| Formula | Symmetry | Case | observed | Method | Remark | Calculated band gap [eV] |
|---|---|---|---|---|---|---|
| KMgP | P4/nmm, no. 129 | -4.5% (110) biaxial strain, out-of-plane dimension fixed | - | GW (G0W0@PBE) | - | 3.16 |
| HgSeSnTe | - | 2D sheet | - | DFT-LDA | doubtful: the gap is so narrow that the bands may be crossed or inverted | 0.13 |
| Al₃N₄Sc | Pm-3m, no. 221 | - | - | GW (G0W0@PBE) | - | 3.59 |
| GeO₈Si₃ | C2/m, no. 12 | - | - | PBE+D3(BJ) | - | 4.01 |
| CuGaSSe | Cc, no. 9 | (001)-plane biaxial strain: +1.5% | unstrained CuGaSSe (I-42d): band gap = 2.08 eV (experimental value quoted from Samanta) | HSE06+D3(BJ)-ATM | - | 1.47 |
| pyrite-type PtSb₂ | Pa-3, no. 205 | - | band gap = 0.11 eV (single crystal, thermal gap, resistivity) | rSCAN | - | 0.00 |
| O₅Ta₂ | Cm, no. 8 | uniaxial strain ε = +4.5% along [001] | unstrained O5Ta2 (phase not stated): band gap = 4.2 eV (300 K) | GGA-PBEsol | - | 2.79 |
| FeO₃Y | Pm-3m, no. 221 | - | FeO3Y (Pnma): band gap = 2.6 eV (n-type electrode) | GGA-PBE | - | 0.00 |
| As₅Ga₃In₃P | Pmm2, no. 25 | +1.5% strain along the [001] axis, no transverse cell relaxation | - | DFT-LDA | - | 0.00 |
| MoS₄W | P-6m2, no. 187 | (0001)-plane biaxial strain: -1% | unstrained MoS4W (alloy, P63/mmc): band gap = 1.4 eV (photoluminescence at ambient conditions) | GW (G0W0@PBE) | - | 1.30 |
| FNiPSn | P4/mmm, no. 123 | 8 GPa | - | HSE | - | 0.00 |
| GeNbS₈SiY | I-4m2, no. 119 | -3% (001) biaxial strain, out-of-plane dimension fixed | - | HSE06@PBE | - | 1.87 |
| HfO₄Si | P2, no. 3 | - | HfO4Si (amorphous): band gap = 6.0 eV | vdW-DF-cx | - | 4.83 |
| CeHfN₂ | P4/mmm, no. 123 | - | - | LDA (VWN) | - | 0.00 |
| Hf₄Se₇Te | Pm, no. 6 | (001)-plane biaxial strain: +2% | - | GGA-PBE | - | 0.00 |
| Cu2In2S3Se | C2 | - | CuInS1.5Se0.5 (alloy, I-42d): band gap = 1.3 eV (film, spray pyrolysis) | r2SCANh+D4 | - | 0.94 |
| wurtzite CSn | - | +1.5% (0001) biaxial strain, out-of-plane dimension fixed | - | GW (G0W0@PBE) | - | 1.05 |
| Nowotny–Juza AsLiZn | - | - | band gap = 1.51 eV (300 K, optical absorption edge) | GW (G0W0@LDA) | - | 1.22 |
| Bi2Se2Te | - | sheet, +1.5% biaxial strain in its plane | - | r²SCAN | - | 1.28 |
| Ge₂S₆Sb₂Sn | R3m, no. 160 | - | - | optB88-vdW | - | 0.00 |
| HfZrO4 | R-3m | on the lattice of HfTiO4 | - | vdW-DF | - | 3.71 |
| La4ZrSi2O12 | R-3 | -2.4% biaxial strain in the (0001) plane, other dimensions held | - | HSE06@PBE | - | 6.13 |
| CdPbSeTe | Pmm2 | - | - | PBE0 | - | 1.69 |
| Hf3Ru3As2P | P-6 | +3% biaxial strain in the (11-20) plane, other dimensions held | - | GGA-PBEsol | - | 0.00 |
| Hf₂N₅NbZr₂ | R-3m, no. 166 | - | - | WC | - | 0.00 |
| CoGa₅Tb | P4/mmm, no. 123 | (100)-plane biaxial strain: +1.2% | - | GGA-PBE | - | 0.00 |
| NV | P6₃mc, no. 186 | +1.5% (0001) biaxial strain, out-of-plane dimension fixed | unstrained NV (NaCl type, Fm-3m): band gap = 0 eV (a metal, no gap) | SCAN | - | 0.00 |
| HfO₆Pb₂Sn | R3m, no. 160 | uniaxial strain ε = -1.5% along [11-20] | - | GGA-PBE | - | 2.97 |
| BaBi₄O₁₂Sr | P2/m, no. 10 | at the lattice parameters of BaSrSb₄O₁₂ | - | r²SCAN | - | 2.40 |
| Rb12IClBr10 | C2/m | at 1.5 GPa | - | AM05 | - | 4.16 |
| Hg₃Se₄Zn | P-43m, no. 215 | - | - | HSE06+D3(BJ) | - | 0.33 |
| C₅Si₄Ti | P3m1, no. 156 | - | - | DFT-LDA | - | 1.03 |